{"formula": "Ba2InGaO5", "sg": "Imma, #74", "xc": "DFT (r2SCAN)", "net magnetization [μB per atom]": 0.00}
{"formula": "TaCoSi", "sg": "Pnma, #62", "xc": "DFT (r2SCAN)", "cell volume per atom [Å^3/atom]": 13.0}
{"formula": "Lu3H2O3I", "sg": "R3m, #160", "xc": "r2SCAN+D3", "calculated energy gap [eV]": 1.37}
{"formula": "monoclinic wolframite ScNbO4", "case": "temperature: 300", "xc": "DFT (r2SCAN)", "phonon thermal conductivity along the c axis at room temperature from r2SCAN Boltzmann transport calculations [W m⁻¹ K⁻¹]": 10.80}
{"formula": "tetragonal YOCl", "xc": "hybrid DFT (HSE06)", "calculated Eg^dir [eV]": 6.58, "calculated density [g/cm3]": 4.60, "energy above the convex hull of competing phases [meV/atom]": 40}
{"formula": "Ba2BiAsH2", "sg": "P-4m2, #115", "xc": "the learned potential PET-MAD, at its own relaxed structure and not DFT's", "MLIP-relaxed volume [Å^3/atom]": 27.98, "formation energy from a machine learning potential at its own optimized geometries [eV atom⁻¹]": -0.703, "MLIP energy above competing phases (MLIP-relaxed structures) [meV/atom]": 141}
{"formula": "Tl2Au2ThTe4", "sg": "C2/m, #12", "xc": "hybrid DFT (HSE06)", "calculated energy gap [eV]": 0.83}
{"formula": "InOOH-type ScO(OH)", "xc": "r2SCAN+rVV10", "formation energy from the elements [eV atom⁻¹]": -2.85, "experimental value": "ScO(OH) (orthorhombic): formation enthalpy = -1093.3 kJ/mol (298 K)"}
{"formula": "Cu2Mg2Se3", "sg": "R-3m, #166", "xc": "HSE06+D3", "net magnetization [μB per atom]": 0.00}
{"formula": "Ba2B3S6Br", "sg": "P-1, #2", "xc": "hybrid DFT (HSE06)", "calculated Eg^dir [eV]": 3.78, "calculated density [g/cm3]": 3.03, "energy above the convex hull of competing phases [meV/atom]": 30}
{"formula": "MoSi", "sg": "Pm-3m, #221", "xc": "DFT (r2SCAN)", "formation energy from the elements [eV atom⁻¹]": -0.04}
{"formula": "Li4InI5", "sg": "I4/m, #87", "xc": "r2SCAN+rVV10", "electron DOS mass [m₀]": 1.16, "electron effective mass in the lightest direction [m₀]": 0.17, "electron effective mass in the heaviest direction [m₀]": 0.85, "energy separation to the next conduction band at the CBM [eV]": 0.35, "hole DOS mass [m₀]": 1.81, "effective hole mass mh* along the direction of smallest mass [m₀]": 0.14}
{"formula": "ZnSe", "xc": "r2SCAN+rVV10", "inverse effective permittivity 1/ε(∞) − 1/ε(0) for cooling by polar phonon emission": 0.0489}
{"formula": "GaAlCl4", "sg": "I4_1/a, #88", "xc": "r2SCAN+D4", "net magnetization [μB per atom]": 0.00}
{"formula": "Zr2PTe2", "sg": "P-3m1", "xc": "optB86b-vdW", "formation energy from the elements [eV atom⁻¹]": -1.16}
{"formula": "MoSe2", "sg": "P6_3/mmc, #194", "xc": "HSE06+D3", "formation energy from the elements [eV atom⁻¹]": -0.76, "experimental value": "formation enthalpy = -234.2 kJ/mol, or -0.8091 eV/atom (powder, 298.15 K, fluorine-combustion calorimetry)"}
{"formula": "HfMoSi", "sg": "F-43m, #216", "xc": "DFT (r2SCAN)", "formation energy from the elements [eV atom⁻¹]": 0.41}
{"formula": "Cu3AlS4", "sg": "P-43m, #215", "xc": "isotropic Eliashberg theory in PBEsol", "superconducting Tc within the isotropic approximation to Eliashberg theory [K]": 0.0}
{"formula": "NaLiZnTe2", "sg": "P3m1, #156", "xc": "r2SCAN+rVV10", "remark": "without LO-TO splitting", "highest-frequency Γ mode without LO–TO splitting [cm^-1]": 351}
{"formula": "Sn3As4", "sg": "R-3m, #166", "xc": "r2SCAN+rVV10", "formation energy from the elements [eV atom⁻¹]": -0.03}
{"formula": "ScIn2Sn2", "sg": "Cmmm", "case": "wavelength: 300, thickness: 10", "xc": "DFT (PBE)", "minimum principal-axis plasma energy ħω_p,min [eV]": 4.75, "reflectance at 300 nm [%]": 74, "plasmonic figure of merit −ε′/ε″ at 300 nm": 1.54, "CIE L*": 89, "CIELAB a*": 1, "b* color value (+ yellow, − blue)": 2}
{"formula": "CaRuN", "sg": "P4_2/mmc, #131", "xc": "DFT (r2SCAN)", "remark": "the magnetic order is undecided", "maximum local magnetic moment [Bohr magnetons]": 0.09, "net magnetization [T]": 0.03, "Fermi-level spin polarization magnitude [%]": 0.0, "FM stabilisation energy against the most favourable competing order [meV per magnetic atom]": 0.0}
{"formula": "In2AlAsSe3", "sg": "P3m1, #156", "xc": "HSE06+D3", "net magnetization [μB per atom]": 0.00}
{"formula": "Cs2Li2HfTe4", "sg": "C2/m", "xc": "r2SCAN, of the electrons alone", "index of refraction (n)": 2.536, "double refraction": 0.566}
{"formula": "NaCd4P3", "sg": "P4/mmm, #123", "case": "temperature: 300", "xc": "PET-OMAD, anharmonic (SCPH), static frequency at 300 K (on a structure that the potential relaxed and DFT didn't)", "static frequency of the lowest Γ-point optical phonon at room temperature from SCPH with a machine-learned potential [cm^-1]": 40}
{"formula": "Ba2HgAs2", "sg": "Cmc21", "xc": "r2SCAN+rVV10", "net magnetization [μB per atom]": 0.00}
{"formula": "NASICON-type RbSn2(PO4)3", "xc": "DFT (r2SCAN)", "calculated density [g/cm3]": 4.17, "energy above the convex hull of competing phases [meV/atom]": -36, "cohesive energy per atom [eV atom⁻¹]": 5.15, "experimental value": "density = 4.187 g/cm³ (NASICON type, single crystal, 298 K, X-ray density, single-crystal X-ray diffraction)"}
{"formula": "MgZnSi2As4", "sg": "I-4, #82", "xc": "DFT (r2SCAN)", "cell volume per atom [Å^3/atom]": 22.4}
{"formula": "PbHgS2", "sg": "P3m1, #156", "xc": "HSE06+D3", "calculated energy gap [eV]": 1.33}
{"formula": "Tl2Cu2HfTe4", "sg": "P4_2/mcm, #132", "xc": "r2SCAN+rVV10", "formation energy from the elements [eV atom⁻¹]": -0.45}
{"formula": "CaTe2Br", "sg": "Cmcm", "xc": "r2SCAN+rVV10, from the Fermi surface", "⟨ωp⟩ [eV]": 6.52}
{"formula": "BaBr2Cl", "sg": "C2/m, #12", "xc": "r2SCAN+rVV10", "net magnetization [μB per atom]": 0.00}